Simulation summary

In the lab, undoped SnS2 (4-layer polytype, P63mc) shows a band gap of 2.22 eV (optical absorption).
Task: estimate the DD-RSH-CAM result for selenium incorporated on the tin sublattice in 4H-SnS2 (dopant: Se, 5.56%) (remark: doubtful: the k-mesh, or the interpolation on it, may be too coarse).
Answer: calculated largest eigenvalue gap in the neighborhood of the Fermi level 2.720 eV and calculated ε(lowest unoccupied) − ε(highest occupied) 2.720 eV

Task: estimate the r2SCAN meta-GGA result for a neutral carbon interstitial in CaTaGe (calcium tantalum germanide) (P4/nmm) (24-atom cell, chemical potentials of the pure elements).
Answer: defect formation energy -0.66 eV

Q: What does PBEsol+DMFT give for the (100) facet of TaFe2Pt intermetallic (I-4m2) (5.6 Å thick film)?
A: The calculated energy gap is 0.00 eV.

Q: What does vdW-DF-cx give for neutral interstitial gallium in Ba2Ga7Sn intermetallic (P-4m2) (30 atoms per supercell)?
A: The density of electronic states g(E) within roughly 0.4 eV on either side of the Fermi level is 0.309 states/eV per atom.